First-principles data

At the hybrid DFT (HSE06) level, the Zr₂N₂O (100) surface (I4/mmm, no. 139) (6.0 Å film) shows a theoretical energy gap of 3.4 eV.
At the hybrid DFT (HSE06) level, a P dopant on an O site (site 2 of 4) in m-VLaO₄ (1 in 16) shows a theoretical maximum gap around the Fermi energy of 2.145 eV, a theoretical highest occupied to lowest unoccupied eigenvalue gap of 2.145 eV, a net spin magnetization integrated over the cell of 1 μ_B and a highest spin moment of any atom of 0.649 μ_B. In experiments on undoped VLaO4 (monoclinic monazite, P21/c), the band gap is 3.4 eV (powder, 300 K, diffuse reflectance).
At the BEEF-vdW level, the Cu₅Pd₆Ge (010) surface (Cmmm, no. 65) (6.3 Å film) shows a WF of 5.0 eV.
According to DFT (r2SCAN), a (100) film of MgLaIrGe2 (about 12 Å thick, with Sc for the outermost La) has a DOS within ~0.2 eV of EF of 0.455 states/eV per atom.
According to DFT (r2SCAN), Mn2AlB2 MAB phase (Cmmm) has a magnetic moment per atom of 0.2 μB per atom.
At the PBEsol+D3 level, a neutral Zn vacancy (site 1 of 2) in Cd2HgZn2S5 (Cm) (30-atom cell) (remark: doubtful: the moment doesn't fit the electron count, so bands are partly filled on this k-mesh) shows a net spin magnetization integrated over the cell of 0.617 μ_B and a highest spin moment of any atom of 0.114 μ_B.
At the DFT (PBEsol) level, HgKS (C2/m, no. 12) shows a theoretical energy gap of 1.0 eV.
According to HISS, the (100) surface of InGaAs2 (P-4m2) (18.7 Å film) (remark: doubtful: it includes the strain energy of another functional's geometry) has a γ_surf of 0.7 J/m2.